Computed values

HfTiO4 in I-4m2
functional: GGA-PBEsol
remark: without LO-TO splitting
highest zone-center phonon: 683 cm-1

RuNiSi4 in R-3m, external pressure of 9 GPa
functional: MACE-MPA-0 (machine-learned potential)
volume: 13.7 Å³/atom

zinc-blende SiGe
functional: GFN1-xTB (tight binding)
Vickers hardness (empirical estimate): 5.951 GPa
longitudinal speed of sound in a polycrystal: 5.974 km/s
transverse speed of sound in a polycrystal: 3.302 km/s
elastic Debye temperature: 384.4 K

Tl2BrCl in P4/mmm
functional: PET-MAD-S 1.6 (machine-learned potential)
volume: 30.3 Å³/atom

HgZnO2 in P3m1
functional: MACE-MPA-0 (machine-learned potential)
formation energy: -0.88 eV/atom

In2Sb2Se3Te3 in Cm, on the lattice of Bi2Sb2Se3Te3
functional: PBE+D3(BJ)
mean distance to the nearest neighbour: 2.913 Å
mean distance from the In site to its 6 nearest neighbours: 2.895 Å

ScGaAl2O6 in R3
functional: MACE-MPA-0 (machine-learned potential)
elastic constant C44: 90.36 GPa
Poisson's ratio (Hill average): 0.289
longitudinal speed of sound in a polycrystal: 8.597 km/s
transverse speed of sound in a polycrystal: 4.687 km/s
elastic Debye temperature: 727.4 K

MgZnSSe in P3m1
functional: PET-MAD-S 1.6 (machine-learned potential)
bulk modulus: 59 GPa

GeSiO4 in C2, (001) biaxial strain, ε∥ = +1.5%, ε⊥ = 0
functional: DFT-LDA
theoretical band gap: 3.73 eV

VS2 in P-3m1
functional: vdW-DF-C09
remark: without LO-TO splitting
highest zone-center phonon: 441 cm-1
measured: highest zone-centre phonon = 390 cm⁻¹ (powder, 5 K, far-infrared absorption in a CsI pellet)

Pb2ZrTiO6 in Pmm2, -2.25% biaxial strain in the (001) plane, other dimensions held
functional: SCAN
remark: doubtful
electron effective mass: 1.07 m_e

Ga3Al3As2PSb3 in P31m, ordered P31m structure with 33% unlike-atom pairs
functional: GGA-PBE
volume: 26.1 Å³/atom

purple plague (Al2Au) in Fm-3m
functional: EAM (force field)
volume: 19.9 Å³/atom
measured: volume = 18.00 Å³/atom (diffraction)

B1 LuS
functional: PET-MAD-S 1.6 (machine-learned potential)
formation energy: -2.17 eV/atom
measured: formation enthalpy = -416.6 kJ/mol (powder, 298 K, Knudsen effusion mass spectrometry with Gibbs-Duhem integration)

CdZnSSe in Pmm2
functional: r2SCAN meta-GGA
theoretical smallest direct gap: 1.462 eV
measured: Cd0.5Zn0.5S0.5Se0.5 (wurtzite, P63mc): band gap = 2.43 eV (film, 300 K, optical transmission)

cubic perovskite BaTiO3, +2.25% shear, axes [001] and [110]
functional: GLLB-SC
remark: doubtful
hole mass (harmonic mean over directions): 0.759 m_e

Ga4Se3S in P3m1, +2% biaxial strain in the (0001) plane
functional: DFT-LDA
theoretical band gap: 0.31 eV

ZnCd3Se4 in I-42m
functional: CHGNet 0.3.0+D3(BJ) (machine-learned potential)
volume: 25.1 Å³/atom

NaAs in F-43m
functional: PET-OMat-S (machine-learned potential)
volume: 39.6 Å³/atom

delafossite LuAgO2, +1% [11-20] uniaxial strain
functional: GGA-PBEsol
volume: 15.5 Å³/atom

InGaAlAs3 in Cm
functional: MACE-MPA-0 (machine-learned potential)
lowest optical phonon at the zone centre (negative if imaginary): 63.71 cm⁻¹

RuCo3Cu2 in Pmmm
functional: MACE-MPA-0 (machine-learned potential)
formation energy: 0.21 eV/atom

YSc3GaN5 in Cm
functional: GGA-PBEsol
hole mass (harmonic mean over directions): 0.532 m_e

Ga2AlPSb2 in P3m1
functional: r2SCAN meta-GGA
formation energy: -0.25 eV/atom

rock-salt NbC in Fm-3m
functional: SCAN
density of states within about 0.2 eV of the Fermi level: 0.349 states/eV per atom
mean Fermi velocity: 8.497 10⁵ m/s

NaBSe2 in P3m1
functional: HSE06 hybrid DFT
theoretical smallest direct gap: 0.277 eV

Ba2ZrPbO6 in P4/mmm, external pressure of 2.5 GPa
functional: GGA-PBEsol
lattice constant a: 4.218 Å
lattice constant c: 8.392 Å
density: 7.441 g/cm³
mean distance to the nearest neighbour: 2.263 Å
mean distance from the Zr site to its 6 nearest neighbours: 2.090 Å

anti-Ruddlesden-Popper Sr4P2O in I4/mmm, +4.5% biaxial strain in the (001) plane, other dimensions held
functional: GGA-PBE
mean distance to the nearest neighbour: 2.758 Å
shortest distance from P to its first shell of neighbours: 3.051 Å
longest distance from P to its first shell of neighbours: 3.628 Å

MoS2, sheet, +0.8% biaxial strain in its plane
functional: HSE06 hybrid DFT
ionization potential: 6.41 eV

TaNbO4 in Pmmm, +0.5% [010] uniaxial strain
functional: GGA-PBEsol
density of states within about 0.4 eV of the Fermi level: 0.424 states/eV per atom
energy relative to the unstrained cell: 0.358 meV/atom
uniaxial stress, positive in tension: 2.344 GPa

HfSn3S7Se in Pm, +2% uniaxial strain along [100]
functional: optB88-vdW
theoretical band gap: 0.00 eV

Mg2Cd2Te3Se in C2, -1% biaxial strain in the (001) plane
functional: PW91
electron effective mass: 0.14 m_e